Simulation summary

When K3V5O14 (P31m) is calculated with HSE, the calculated minimum direct band gap is 3.66 eV.
When LaAgO2 (R-3m) is calculated with HSE, the calculated bandgap energy is 2.99 eV.
When Li2BeSi (R-3m) is calculated with r²SCAN, the minimum eigenvalue of the electron-phonon resistivity tensor ρ_e-ph at room temperature is 20.70 μΩ cm, the ratio of the largest to the smallest principal resistivity is 23.06, the ρ_ph(77 K) from Ziman's formula with r2SCAN is 2.57 μΩ cm, the r2SCAN relative temperature coefficient of the electron-phonon resistivity, d(ln ρ)/dT, at room temperature is 0.46 % per K, the Drude relaxation time at room temperature (r2SCAN) is 23.0 fs and the r2SCAN plasma frequency is 2.64 eV.
When scandium triiodide (R-3, rhombohedral) is calculated with r2SCAN+rVV10, the electron effective mass is 2.88 m0.
We ran rev-vdW-DF2 on ordered Sn0.5Ge0.5I2 (P2/c, monoclinic) and found that its volume is 38.8 A^3/atom.
We ran HSE on potassium fluorosilicate (P-3m1, trigonal) and found that its calculated bandgap energy is 10.01 eV. In the lab, K2SiF6 (Fm-3m) shows an optical gap of 9.6 eV (powder, 7.3 K, exciton peak in synchrotron VUV luminescence excitation spectrum).
When Bi3TeI (R3m, rhombohedral) is calculated with vdW-DF-cx, the density is 8.03 g/cm^3 and the total DOS at the Fermi energy is 0.02 per eV per atom.
We ran r²SCAN on cesium aluminate (Fd-3m, cubic) and found that its calculated bandgap energy is 5.32 eV.
We ran HSE06+D3 on Bi2S2IBr (P2/c, monoclinic) and found that its ΔH_f is -0.47 eV per atom.
We ran r²SCAN on CsCl-type TcV and found that its electron velocity at the Fermi level is 6.90 10⁵ m/s.
When AlSnO(BO3) (Pnma) (temperature: 300, mass of: Sn, mass: 207.2) is calculated with Boltzmann equation in r2SCAN, with Sn's mass set to 207.2, the average lattice thermal conductivity at room temperature (BTE, r2SCAN) with the atomic mass of one element changed is 6.95 W/m-K, the maximum directional κ_L at room temperature from the r2SCAN phonon Boltzmann transport equation with one element's mass modified is 8.91 W/m-K, the lowest directional κ_L at room temperature (r2SCAN, phonon BTE, mass of one element altered) is 5.63 W/m-K, the ratio of maximum to minimum directional lattice thermal conductivity at room temperature from the Boltzmann transport equation with r2SCAN and an altered atomic mass for one element is 1.58, the isotopically pure average lattice thermal conductivity at room temperature (r2SCAN, BTE, one element's mass changed) is 7.19 W/m-K and the average phonon linewidth-to-frequency ratio at room temperature from the r2SCAN Boltzmann transport equation with the mass of one element modified is 1.3 %.
When Ca2SrLi6O6 (R-3, rhombohedral) is calculated with r²SCAN, the dimensionless Fröhlich parameter α (electrons) is 2.99, the large electron polaron binding energy is 224.8 meV, the hole Fröhlich coupling constant α is 4.27, the E_b of the large hole polaron is 327.4 meV, the high-frequency dielectric constant ε_∞ used in the polaron model is 3.15 and the static relative permittivity ε_s entering the polaron model is 11.0.
We ran r2SCAN+rVV10 on HfSe2Cl2 (C2/m, monoclinic) and found that its magnetization M is 0.00 μB per atom.
We ran r²SCAN on Li2Ge2O5 (P4/nmm) and found that its ΔH_f is -1.98 eV per atom.
When Th3LiAsO5 (P4/nmm, tetragonal) is calculated with r²SCAN, the density is 8.99 g/cm^3, the formation energy with respect to competing phases is 1 meV/atom and the cohesive energy E_c is 7.11 eV per atom.
When LaSrNaBr6 (P-31c, trigonal) is calculated with r²SCAN, the ΔH_f is -2.19 eV per atom.
When Ti2O3(OH)2·2H2O (C2/m, monoclinic) is calculated with r2SCAN+rVV10, the density is 2.82 g/cm^3, the formation energy with respect to competing phases is 31 meV/atom and the cohesive energy E_c is 4.88 eV per atom.
When Y2C2O10S (C2, monoclinic) is calculated with r²SCAN, the volume is 13.9 A^3/atom.
When KHSe (R3m, rhombohedral) is calculated with r2SCAN+rVV10, the calculated bandgap energy is 3.24 eV.
We ran r2SCAN+rVV10 on SnIn2GeSe2 (R3m, rhombohedral) and found that its volume is 29.4 A^3/atom.
When ZrHfZn2N4 (P-3m1, trigonal) is calculated with the learned potential PET-MAD, at its own relaxed structure and not DFT's, the V_0 (MLIP-relaxed structure) is 12.25 A^3/atom, the MLFF-predicted E_form after MLFF relaxation is -1.074 eV per atom and the ML-potential decomposition energy (negative if stable, all structures relaxed with the same potential) is 92 meV/atom.
When beta-gallium(II) sulfide (P63/mmc, hexagonal) is calculated with r2SCAN+D4, averaged at 300 K, the avg. m_h* is 0.55 m0.
When scheelite-type sodium periodate (I41/a, tetragonal) is calculated with HSE, the calculated minimum direct band gap is 3.69 eV.
When Ta2PtSe6 (C2/m, monoclinic) is calculated with r2SCAN+D4, the volume is 22.6 A^3/atom.
When Li2BaMg2Si2 (R-3m) is calculated with r2SCAN+rVV10, the volume is 22.3 A^3/atom. As measured, it has a volume of 22.52 Å³/atom (293 K, diffraction).
When AgFeSe2 (Pmc21) is calculated with HSE, the calculated minimum direct band gap is 1.63 eV.
When Zr3TcOs2 (P-3m1) is calculated with r²SCAN, the volume is 17.5 A^3/atom.
When In2KF7 (Cmmm, orthorhombic) is calculated with r²SCAN, the density is 4.45 g/cm^3, the formation energy with respect to competing phases is -8 meV/atom and the cohesive energy E_c is 4.06 eV per atom. Measurements on In2KF7 (P21/m) find a density of 4.58 g/cm³ (single crystal, measured density).
We ran r²SCAN on TlRb2I3 (P-3m1, trigonal) and found that its ΔH_f is -1.38 eV per atom.
When ThLi4Ge2 (R-3m, rhombohedral) (temperature: 300) is calculated with scattering in proportion to the density of states in r2SCAN with spin-orbit coupling, the thermoelectric power of the undoped compound at room temperature, with relaxation time inversely proportional to the density of states is -9 μV/K.
We ran r2SCAN+rVV10 on ThNa2K3P3 (C2/m, monoclinic) and found that its magnetization M is 0.00 μB per atom.
When CeSbN (P4/nmm, tetragonal) is calculated with GGA-PBEsol, the log₁₀ T_Kondo (in K) is 4.3, the Kondo-model probability of an empty cerium 4f shell is 48 % and the average 4f hybridisation strength Δ in the 3 eV window just below E_F is 412 meV.